DFT results

formula & space group & experiment & theory & result \\
\hline
dolomite (CaMg(CO3)2) & - & bulk modulus = 94.8 GPa (trigonal, 298 K, adiabatic, Hill average from measured single-crystal stiffnesses, ultrasonic pulse) & BLYP, Reuss's bound, as under hydrostatic pressure & incompressibility 81 GPa \\
YNiAl & #189 & - & RPBE & mean atomic volume 18.8 Å3/atom \\
zincochromite (ZnCr2O4) & - & - & DFT (PBE) & modulus of elasticity in shear (isotropic) 64.9 GPa; Young's modulus of a randomly oriented polycrystal 174 GPa; isotropic Poisson's ratio 0.337; stiffness matrix element C11 250 GPa; stiffness matrix element C12 142 GPa; stiffness matrix element C13 142 GPa \\
BaDy2CuO5 & Pnma & a = 12.248, b = 5.66, c = 7.173 Å (diffraction, on the paper's own axes) & r2SCAN+D3 & lattice parameter a 12.108 Å; length of lattice vector b 5.637 Å; c 7.102 Å \\